Simulation summary

CdI2-type SiS<sub>2</sub> (#164), +0.75% axial strain in the [11-20] direction | HSE06+D3(BJ) (remark: without LO-TO splitting) | highest-frequency Γ mode without LO–TO splitting 597 cm⁻¹ [observed: unstrained SiS2 (bulk chain structure of edge-sharing tetrahedra, Ibam): highest zone-centre phonon 630 cm⁻¹ (Raman)]
β-Ge<sub>3</sub>N<sub>4</sub>, under +2.4% shear between [1-100] and [11-20] | r2SCAN (remark: without LO-TO splitting) | highest-frequency Γ mode without LO–TO splitting 917 cm⁻¹ [observed: unstrained Ge3N4 (Fd-3m): highest zone-centre phonon 854 cm⁻¹ (polycrystal, Raman)]
Al<sub>4</sub>C<sub>2</sub>SSe (#82) | r2SCAN (remark: without LO-TO splitting) | highest-frequency Γ mode without LO–TO splitting 760 cm⁻¹
CaF2 (P42/mnm) | PBEsol (remark: without LO-TO splitting) | highest-frequency Γ mode without LO–TO splitting 429 cm⁻¹ [observed: CaF2 (fluorite, Fm-3m): highest zone-centre phonon 320 cm⁻¹ (Raman spectroscopy)]
ThTeF2 (Pmmn) | PET-OMat-S (machine-learned potential) (remark: without LO-TO splitting) | highest-frequency Γ mode without LO–TO splitting 366 cm⁻¹
YCo<sub>2</sub>Si<sub>2</sub> (#139) | r2SCAN (remark: without LO-TO splitting) | highest-frequency Γ mode without LO–TO splitting 410 cm⁻¹
Rh7Ga (Fm-3m), +2.4% uniaxial strain along [001] | PET-MAD-S 1.6 (machine-learned potential) (remark: without LO-TO splitting) | highest-frequency Γ mode without LO–TO splitting 265 cm⁻¹
Cu<sub>2</sub>N<sub>2</sub>C<sub>2</sub>SO (#6) | rVV10 (remark: without LO-TO splitting) | highest-frequency Γ mode without LO–TO splitting 2153 cm⁻¹
Cu<sub>3</sub>O (#182) | MACE-MPA-0 (machine-learned potential) (remark: without LO-TO splitting) | highest-frequency Γ mode without LO–TO splitting 340 cm⁻¹
Pb<sub>4</sub>GeSn<sub>3</sub> (#215) | PET-OMat-S (machine-learned potential) (remark: without LO-TO splitting) | highest-frequency Γ mode without LO–TO splitting 157 cm⁻¹
PtSiS (#29), external pressure of 5 GPa | PBEsol (remark: without LO-TO splitting) | highest-frequency Γ mode without LO–TO splitting 459 cm⁻¹
BaCdS<sub>2</sub>O<sub>8</sub> (#148) | PBEsol (remark: without LO-TO splitting) | highest-frequency Γ mode without LO–TO splitting 1136 cm⁻¹
Rb4Se3S (P3m1) | r2SCAN (remark: without LO-TO splitting) | highest-frequency Γ mode without LO–TO splitting 359 cm⁻¹
LaYCu<sub>2</sub>O<sub>2</sub>Te<sub>2</sub> (#99) | PBEsol (remark: without LO-TO splitting) | highest-frequency Γ mode without LO–TO splitting 443 cm⁻¹
Ga<sub>4</sub>PAsSb<sub>2</sub> (#25), +0.75% axial strain in the [010] direction | PBEsol (remark: without LO-TO splitting) | highest-frequency Γ mode without LO–TO splitting 318 cm⁻¹
MgLu<sub>3</sub>C (#221) | vdW-DF-cx (remark: without LO-TO splitting) | highest-frequency Γ mode without LO–TO splitting 315 cm⁻¹
Ca<sub>2</sub>SrHf<sub>2</sub>O<sub>7</sub> (#139) | PBEsol (remark: without LO-TO splitting) | highest-frequency Γ mode without LO–TO splitting 754 cm⁻¹
spinel MgV<sub>2</sub>O<sub>4</sub>, +1.6% strain along the [001] axis, no transverse cell relaxation | r2SCAN (remark: not the ground state; without LO-TO splitting) | highest-frequency Γ mode without LO–TO splitting 670 cm⁻¹
alpha-GeTe (#160), (0001) in-plane biaxial strain of +0.5% | PBEsol (remark: without LO-TO splitting) | highest-frequency Γ mode without LO–TO splitting 118 cm⁻¹ [observed: unstrained GeTe (rhombohedral ferroelectric, R3m): highest zone-centre phonon 127 cm⁻¹ (Raman scattering)]
MnGa (#198) | PBEsol (remark: without LO-TO splitting) | highest-frequency Γ mode without LO–TO splitting 297 cm⁻¹
Cs<sub>3</sub>KAu<sub>2</sub>P<sub>2</sub> (#6), fixed Cs<sub>3</sub>KAg<sub>2</sub>P<sub>2</sub> cell | r2SCAN (remark: without LO-TO splitting) | highest-frequency Γ mode without LO–TO splitting 303 cm⁻¹
LaPt<sub>3</sub>B (#99) | PBEsol (remark: without LO-TO splitting) | highest-frequency Γ mode without LO–TO splitting 574 cm⁻¹
In2TeSe (Cm), +1% uniaxial strain along [010] | rVV10 (remark: doubtful: it relaxed to a cell whose proportions differ from the given one's by over 8%; without LO-TO splitting) | highest-frequency Γ mode without LO–TO splitting 186 cm⁻¹
Mg<sub>2</sub>ScPd<sub>3</sub> (#123), -1.5% axial strain in the [110] direction | HSE06 (remark: without LO-TO splitting) | highest-frequency Γ mode without LO–TO splitting 311 cm⁻¹